DFT results

Compound, Symmetry, Case, observed, Functional, Remark, Result
zinc-blende TlBi, -, "(110) face, 4.8 Å film", -, r2SCAN+SOC, -, calculated band gap 0.2 eV
Ti₂Pt₂AlAs, Pmn2₁, "(100) face, 3.9 Å film", -, PBEsol, -, electronic density of states near the Fermi level (within about 0.2 eV) 0.820 states/eV per atom
Ag₂CuAl, Cm, "(010) face, 8.9 Å film", -, r2SCAN, -, average distance from each atom to its closest neighbor 2.542 Å; distance between the top and bottom atomic planes of the slab 7.305 Å; min. internuclear distance 2.415 Å
AgCu3Cl2Br2, Pm, "Te substituting for Br (next to 4 Cu), 25% Te", -, GFN1-xTB (tight binding), -, calculated maximum bandgap in the neighbourhood of the Fermi energy 1.606 eV; calculated energy of the lowest unoccupied state relative to the highest occupied state 0.000 eV
TiCoNiAl, P4mm, "tungsten on the titanium site (W_Ti), 12.5% W", -, optB88-vdW, -, electronic density of states near the Fermi level (within about 0.4 eV) 0.855 states/eV per atom
TiWAl₆, C2/m, "neutral tungsten-on-aluminum antisite defect (W_Al) (next to 8 Al, 1 Ti and 3 W), 24-atom cell", -, SCAN, -, electronic density of states near the Fermi level (within about 0.4 eV) 0.459 states/eV per atom
Pb₃Sn₂Se₂Te₃, Imm2, "(010) face, 12.5 Å film", -, PBEsol, -, surface energy σ 0.2 J/m²
In₅GaSe₆, Cm, "two-dimensional structure, 1 layer", -, PBE+D3, -, calculated band gap 1.7 eV
La₂Au₂SnAs, P-6m2, -, -, PBEsol, -, electronic density of states near the Fermi level (within about 0.2 eV) 0.750 states/eV per atom
W₃MoSe₄Te₄, Pm, "tantalum on the tungsten site (Ta_W) (next to 4 Se, 2 Te and 2 W), 1 in 6", -, r2SCAN+rVV10, -, energy of substitution -0.8 eV
alpha-cobalt sulphate, -, "hydrogen on the oxygen site (H_O) (1-fold site), 1 in 24", -, PBE, -, cell length a 5.539 Å; b lattice parameter 7.821 Å; c lattice constant 6.872 Å; average distance from the dopant site to its nearest neighbor 1.361 Å; per-atom volume change ΔV/V0 6.545 %
alpha-GeSe, Pnma, "sheet, 4 layers", "GeSe (Pnma): smallest direct gap = 1.52 eV (nanostructure, 4 layers, diffuse reflectance)", HSE06@PBE, -, calculated min. direct gap 1.403 eV
PtSeTe, P-3m1, "(10-10) surface, 13.6 Å film", -, PBEsol, -, surface energy σ 0.7 J/m²
NbMoCN, R3m, "antimony on the molybdenum site (Sb_Mo), 1 in 7", -, LDA, -, electronic density of states near the Fermi level (within about 0.4 eV) 0.343 states/eV per atom
InAlAsSb, R3m, -, -, PBE, -, volume 30 Å^3/atom
Au₉HgSn₂, C2, -, -, PBE, -, electronic density of states near the Fermi level (within about 0.4 eV) 0.299 states/eV per atom
ordered Cs₀.₅Rb₀.₅O, Imm2, "(100) face, 6.3 Å film", -, HSE06@PBE, -, EA 1.1 eV
MgZnGeSiN₄, P1, -, -, PBE, doubtful: it includes the strain energy of another functional's geometry, heat of formation -0.7 eV/atom
Pb₃SSeTe, I4mm, -, -, SevenNet-l3i5 (machine-learned potential), without LO-TO splitting, top zone-centre optical mode 195 cm^-1
NaLiTa₂O₆, R3, -, -, r2SCAN, -, mean high-frequency relative permittivity 3.680; orientationally averaged refractive index in the long-wavelength limit 1.918; birefringence Δn (ne − no) -0.322
YScN2, C2/m, "Ti substituting for Y, 12.5% Ti", -, PBE, -, "cell length a 10.96 Å; b lattice parameter 3.305 Å; c lattice constant 5.745 Å; ⟨dNN⟩ (dopant site, 6-fold coordination) 2.239 Å; per-atom volume change ΔV/V0 -2.709 %"
Ga2AsP, P3m1, "neutral Ga-on-P antisite (site 2 of 3), 36-atom cell, from the pure elements", -, PBEsol, -, E_form 2.3 eV
PtTe2, -, sheet, -, PBE, -, EA 4.0 eV
orthorhombic nickel monogermanide, -, -, "a = 5.381, b = 3.428, c = 5.811 Å (on the paper's own axes)", PBEsol, -, cell length a 5.298 Å; b lattice parameter 3.460 Å; c lattice constant 5.726 Å; crystallographic density Dx 8.312 g/cc; average distance from each atom to its closest neighbor 2.324 Å; min. internuclear distance 2.324 Å
SnGeSSe, R3m, "neutral selenium-on-sulfur antisite defect (Se_S), 28-atom cell, from the pure elements", -, PBE, doubtful: it includes the strain energy of another functional's geometry, E_form 0.0 eV
Cu₃Al, P2₁/m, "zinc on the aluminum site (Zn_Al), 25% Zn", -, r2SCAN, -, "cell length a 4.269 Å; b lattice parameter 2.707 Å; c lattice constant 8.699 Å; ⟨dNN⟩ (dopant site, 12-fold coordination) 2.611 Å; per-atom volume change ΔV/V0 -0.582 %"
PbZnS₂, R3m, "arsenic on the sulfur site (As_S) (3-fold site), 1 in 14", -, PBE0, doubtful, calculated maximum bandgap in the neighbourhood of the Fermi energy 1.341 eV; calculated energy of the lowest unoccupied state relative to the highest occupied state 1.341 eV
Pt₂Bi₃Sb, R-3, "(0001) face, 11.9 Å film", -, r2SCAN, -, E_vac − EF 4.2 eV
AlN, Fm-3m, "(110) surface, 7.2 Å film", "AlN (F-43m): smallest direct gap = 5.93 eV (film, spectroscopic ellipsometry)", SCAN, -, calculated min. direct gap 1.157 eV
KMn2As2, I4/mmm, "Al substituting for Mn, 1 in 10", -, LDA, doubtful, electronic density of states near the Fermi level (within about 0.4 eV) 0.489 states/eV per atom; spin polarization near the Fermi level 14.96 %
Ti₂Nb₃CN₄, Immm, "(010) face, 6.5 Å film", -, PBEsol, -, E_vac − EF 3.1 eV
IrPtGeSi, P2₁/m, "(010) face, 3.7 Å film", -, PBE, -, surface energy σ 1.1 J/m²